Simulation summary

Within GFN1-xTB (tight binding), Si4CGe3 [P3m1] (remark: without LO-TO splitting) is found to have a maximum zone-center phonon frequency (no LO-TO splitting) of 639 1/cm.
Zn2AuTi3 [P4mm] was studied in PET-OMat-S (machine-learned potential) (remark: without LO-TO splitting), where its maximum zone-center phonon frequency (no LO-TO splitting) equals 261 1/cm.
SnCdCu2Te4 [I-42m] (ε = +2.25% along [100], all other strain components zero) was studied in r2SCAN (remark: without LO-TO splitting), where its maximum zone-center phonon frequency (no LO-TO splitting) equals 181 1/cm. When unstrained SnCdCu2Te4 (I-42m) is measured, the highest zone-centre phonon is 196 cm⁻¹ (powder, Raman).
Within PBEsol, LiCaSr [P4/nmm] (remark: without LO-TO splitting) is found to have a maximum zone-center phonon frequency (no LO-TO splitting) of 246 1/cm.
Within r2SCAN, TiCa6S8 [Fm-3m] (remark: without LO-TO splitting) is found to have a maximum zone-center phonon frequency (no LO-TO splitting) of 292 1/cm.
Rh3Nb2V [P4/mmm] was studied in r2SCAN (remark: without LO-TO splitting), where its maximum zone-center phonon frequency (no LO-TO splitting) equals 259 1/cm.
TiBaLi2O4 [I-42m] was studied in PBEsol+D3(BJ) (remark: without LO-TO splitting), where its maximum zone-center phonon frequency (no LO-TO splitting) equals 722 1/cm.
Fe4Ir [I4/m] was studied in r2SCAN (remark: without LO-TO splitting), where its maximum zone-center phonon frequency (no LO-TO splitting) equals 300 1/cm.
Within r2SCAN, InSc3BN5 [Imm2] (remark: without LO-TO splitting) is found to have a maximum zone-center phonon frequency (no LO-TO splitting) of 688 1/cm.
Within MACE-MPA-0 (machine-learned potential), Ga2Co3Ge [Cmmm] (+2.4% [100]/[001] shear strain) (remark: without LO-TO splitting) is found to have a maximum zone-center phonon frequency (no LO-TO splitting) of 247 1/cm.
Fe9Ge [C2/m] (P = 10 GPa) was studied in r2SCAN (remark: without LO-TO splitting), where its maximum zone-center phonon frequency (no LO-TO splitting) equals 346 1/cm.
ZnSr4 [I4/mmm] was studied in PET-OMAD-S (machine-learned potential) (remark: without LO-TO splitting), where its maximum zone-center phonon frequency (no LO-TO splitting) equals 113 1/cm.